First-principles data

tetragonal Sc2InO2 [I4/mmm, #139]; r²SCAN; E_form: -2.6 eV per atom
monoclinic NaCaMgAlSi4O12 [C2, #5]; r²SCAN; E_form: -3.1 eV per atom
monoclinic FrDy2AlO5 [P2, #3]; r²SCAN; E_form: -3.3 eV per atom
trigonal ZnCrTiSe3S [P3m1, #156]; r²SCAN+rVV10; E_form: -1.1 eV per atom
Cu2CrNb2S6 [P-3m1]; r²SCAN+rVV10; E_form: -0.9 eV per atom
triclinic Sc3In3N2O2F20 [P-1, #2]; r²SCAN; E_form: -2.9 eV per atom
monoclinic Sc3InSe4 [Pm, #6]; r²SCAN+rVV10; E_form: -1.6 eV per atom
monoclinic BiCu3O4 [P2_1/c, #14]; r²SCAN+rVV10; E_form: -0.8 eV per atom
Y2ScNi2Bi5 [P-4m2]; r²SCAN+rVV10; E_form: -0.6 eV per atom
triclinic Hf2GeO2 [P-1, #2]; r²SCAN; E_form: -2.5 eV per atom
monoclinic ScSb3S6 [P2_1/m, #11]; r²SCAN+rVV10; E_form: -0.8 eV per atom
monoclinic LiNi2O(PO4) [Cc, #9]; r²SCAN+U; E_form: -1.9 eV per atom
monoclinic Ba2NiPdO5 [P2_1/c, #14]; r²SCAN+U; E_form: -1.9 eV per atom
triclinic CuMgOF2 [P1, #1]; r²SCAN; E_form: -2.6 eV per atom
tetragonal BiOS [P4/nmm, #129]; r²SCAN+rVV10; E_form: -0.7 eV per atom
cubic NaFeAlH6 [F-43m, #216]; r²SCAN; E_form: 0.0 eV per atom
orthorhombic ScGa2N3 [Cmc2_1, #36]; r²SCAN; E_form: -1.0 eV per atom
triclinic WAsO4 [P1, #1]; r²SCAN+rVV10; E_form: -1.9 eV per atom
Ni3PdSb3 [C2/c]; r²SCAN+rVV10; E_form: -0.2 eV per atom
tetragonal Mo2SiO5 [I4_1md, #109], without spin polarization; r²SCAN; E_form: -2.0 eV per atom
monoclinic Rb7Li5Cd3Mn2Fe2Se14 [C2, #5]; r²SCAN+rVV10; E_form: -1.2 eV per atom
Ba2Bi2OSe4 [P21/m]; r²SCAN; E_form: -1.5 eV per atom
monoclinic K2Ba2GaGe2 [Pm, #6]; r²SCAN; E_form: -0.4 eV per atom
orthorhombic Ba2ZnZrS5 [Cmcm, #63]; r²SCAN; E_form: -1.9 eV per atom
hexagonal ZrN [P6_3/mmc, #194]; r²SCAN; E_form: -2.0 eV per atom; vs measured: ZrN (Fm-3m): formation enthalpy -372 kJ/mol (298 K)
BaZnO [Cmcm]; r²SCAN; E_form: -1.8 eV per atom
cubic MgPt [P2_13, #198]; r²SCAN; E_form: -0.8 eV per atom; vs measured: formation enthalpy -157 kJ/mol (give or take 0.022, at 298 K, by solution calorimetry)
orthorhombic Ca3ScAlSb4 [Pnma, #62]; r²SCAN; E_form: -1.0 eV per atom
triclinic CoNiIr3In2 [P-1, #2]; r²SCAN; E_form: -0.1 eV per atom
tetragonal CuAu5Se3 [P4/nmm, #129]; r²SCAN+rVV10; E_form: 0.1 eV per atom
tetragonal Rb2GeF6 [P4/mmm, #123]; r²SCAN; E_form: -2.7 eV per atom
monoclinic BaWF8 [P2_1/c, #14]; r²SCAN; E_form: -3.3 eV per atom